First-principles data

Task: estimate the DFT (r2SCAN) result for Nd5CSe4 (C2/m).
Answer: modulus of rigidity 46 GPa and tensile modulus 115 GPa

Q: What does DFT (r2SCAN) give for AgInGeS4 (No. 62)?
A: The modulus of rigidity is 21 GPa and the tensile modulus is 56 GPa.

Q: What does DFT (r2SCAN) give for Heusler Ru2TiGa (Fm-3m)?
A: The modulus of rigidity is 99 GPa and the tensile modulus is 259 GPa.

Task: estimate the r2SCAN+rVV10 result for Cs6RbSiAs7S15 (No. 1).
Answer: modulus of rigidity 7 GPa and tensile modulus 18 GPa

Q: What does DFT (r2SCAN) give for MgRh2IrGaGe (Pnma)?
A: The modulus of rigidity is 69 GPa and the tensile modulus is 183 GPa.

Q: What does DFT (r2SCAN) give for ZnPtO2 (No. 131)?
A: The modulus of rigidity is 35 GPa and the tensile modulus is 98 GPa.

Task: estimate the r2SCAN+rVV10 result for Ba2P (P63/mmc).
Answer: modulus of rigidity 5 GPa and tensile modulus 13 GPa

Q: What does r2SCAN+rVV10 give for K2Ca5S2 (No. 164)?
A: The modulus of rigidity is 7 GPa and the tensile modulus is 18 GPa.

Q: What does DFT (r2SCAN) give for Mn2Rh3Bi (No. 164)?
A: The modulus of rigidity is 66 GPa and the tensile modulus is 175 GPa.

Task: estimate the DFT-PBEsol result for Sc5NSe5 (C2/m).
Answer: modulus of rigidity 48 GPa and tensile modulus 121 GPa

Q: What does r2SCAN+rVV10 give for CsZr12Ge12Sb8Te4 (Cmmm)?
A: The modulus of rigidity is 43 GPa and the tensile modulus is 105 GPa.

Q: What does r2SCAN+rVV10 give for Li12Ca6PbSi5S24 (No. 16)?
A: The modulus of rigidity is 24 GPa and the tensile modulus is 61 GPa.

Q: What does DFT (r2SCAN) give for CuFeS2 (copper iron sulfide) (No. 33)?
A: The modulus of rigidity is 27 GPa and the tensile modulus is 72 GPa.
Experiment gives CuFeS2 (tetragonal chalcopyrite, I-42d) a shear modulus of 26.94 GPa (ceramic, 300 K, derived from ultrasonic sound velocities) and a Young's modulus of 69.9 GPa (ceramic, 300 K, derived from ultrasonic sound velocities).

Task: estimate the DFT (r2SCAN) result for Na8TiAs4 (Fd-3m).
Answer: modulus of rigidity 16 GPa and tensile modulus 39 GPa

Q: What does DFT (r2SCAN) give for Y4Rh3Pd9 (No. 221)?
A: The modulus of rigidity is 57 GPa and the tensile modulus is 151 GPa.

Q: What does DFT (r2SCAN) give for Zr2(CN2)N2 (No. 194)?
A: The modulus of rigidity is 33 GPa and the tensile modulus is 92 GPa.